According to DFT (r2SCAN), wolframite-type ScTaO4 has a volumetric mass density of 6.89 g/cm³, an energy relative to competing phases of -71 meV per atom and a cohesive energy of 7.37 eV per atom.
At the DFT (r2SCAN) level, the iron palladium hydride FePdH (space group #160) shows a largest atomic magnetic moment of 2.81 μ_B, a magnetization of 1.26 T, an absolute DOS spin polarization at EF of 51 % and a lowest energy among non-FM spin configurations, referenced to FM of 34 meV per magnetic atom.
According to hybrid DFT (HSE06), the potassium calcium iodide KCaI3 (space group #63) has a calculated direct band gap of 4.77 eV and a calculated Eg^SOC of 4.31 eV.
At the DD-r2SCANH with spin-orbit coupling level, the gallium uranium oxide Ga2UO6 (space group #162) shows a DD-r²SCANH direct–fundamental gap difference Eg,dir − Eg of 0.03 eV.
At the r2SCAN+U level, the lithium chromium oxide LiCrO2 (space group #227) shows a largest atomic magnetic moment of 2.41 μ_B, a magnetization of 0.00 T and a lowest energy among non-FM spin configurations, referenced to FM of -45 meV per magnetic atom. Measurements on LiCrO2 (R-3m) find an ordered moment of 2.68 μB (for Cr, neutron diffraction).
At the hybrid DFT (HSE06) level, the cesium gold oxide CsAuO (space group #139) shows a calculated Eg of 2.50 eV.
At the DFT (r2SCAN) level, the platinum lead antimonide Pt4PbSb3 (space group #44) shows a Fermi-surface variation of the superconducting energy gap Δ calculated with r2SCAN of 64 %, an intrinsic coherence length ξ0 from r²SCAN of 495 nm, a clean-limit London penetration depth (r2SCAN) of 48 nm, a λep⟨(ħω)²⟩ of 59 meV² and a logarithmic moment ω_log of the Eliashberg spectral function at the r2SCAN level of 7.9 meV.
At the DFT (r2SCAN) level, Na2Li4Br3Cl3 (space group #1) shows a maximum electromechanical coupling coefficient k_t² of 22.8 %, a maximum longitudinal piezoelectric coefficient d33 of 61.9 pC/N, a piezoelectric coefficient e33 along the direction of its maximum of 0.61 C/m2, a maximum e31,f of 0.67 C/m2, a piezoelectric voltage coefficient g33 along the direction of its maximum of 598.7 mV m/N and a largest ratio of the squared effective piezoelectric coefficient e31,f to the absolute permittivity of 6.2 GPa.
According to r2SCAN+rVV10, SrPb2As2 (space group P-3m1) has a volumetric mass density of 7.04 g/cm³, an energy relative to competing phases of 14 meV per atom and a cohesive energy of 3.52 eV per atom.
According to Boltzmann equation in PET-MAD, on a structure that the potential relaxed and DFT didn't, YZn2PN4 (space group #121) (temperature: 300) has a wave-like tunneling fraction of κL at 300 K from the Boltzmann transport equation with a machine learning potential of 3 %, a τ_4ph⁻¹/τ_tot⁻¹ for heat-carrying phonons at T = 300 K (machine-learned potential, Boltzmann equation) of 8 % and a phonon MFP at 50% of cumulative κL at 300 K from the Boltzmann transport equation with an MLIP of 39.0 nm.
At the DFT (r2SCAN) level, IrB (space group Cmcm) shows a V/N of 11.5 A^3/atom.
At the r2SCAN+rVV10 level, NaSbP2Se6 (space group P21/c) shows a net spin moment of 0.00 μ_B/atom.